DFT results

Q: What does GGA-PBEsol give for rhombohedral BaAg2Al intermetallic (space group No. 166)?
A: The near-Fermi-level density of states (DOS, window half-width ≈ 0.2 eV) is 0.561 states/eV per atom, the average band velocity magnitude at EF is 5.694 10⁵ m/s, the Hill-averaged shear modulus GH is 19.91 GPa, the E_Hill is 52.23 GPa, the c11 is 97.43 GPa and the c12 is 38.12 GPa.

Experimentally, GaAlO3 (alloy, R-3c) has a band gap of 6.45 eV (film, XPS energy-loss onset).
Q: What does optB88-vdW give for monoclinic gallium aluminum oxide GaAlO3 (space group No. 8)?
A: The calculated Eg is 3.23 eV.

Task: estimate the r²SCAN+D4 result for monoclinic MgCdSeTe (space group No. 9).
Answer: static dielectric constant 8.5

Task: estimate the PBEsol+SOC result for tetragonal BaIn2Ga2 intermetallic (space group No. 139) (+3.6% biaxial strain in the (110) plane, other dimensions held).
Answer: calculated Eg 0.00 eV

Task: estimate the GGA-PBEsol result for cubic Sc2CuPd intermetallic (space group No. 225) (on the lattice of Sc2PtPd).
Answer: lowest optical-branch frequency at the BZ center (negative for an imaginary mode) 72.78 cm^-1, λ 0.436 and electronic MFP λe (T = 300 K) 4.867 nm

Q: What does HSE12s give for tetragonal zirconium nickel silicide ZrNi2Si2 (space group No. 139) (-2.25% biaxial strain in the (110) plane) (remark: without LO-TO splitting)?
A: The highest-frequency Γ mode without LO–TO splitting is 512 cm^-1.

Q: What does HSE12s+SOC give for trigonal calcium lanthanum palladium arsenide CaLaPd2As2 (space group No. 164) (+3.6% uniaxial strain along [11-20])?
A: The mean atomic volume is 22.1 Å³ per atom.

Task: estimate the PET-MAD-S 1.6 (machine-learned potential) result for tetragonal BeMgSi2P4 (space group No. 82).
Answer: mean atomic volume 18.9 Å³ per atom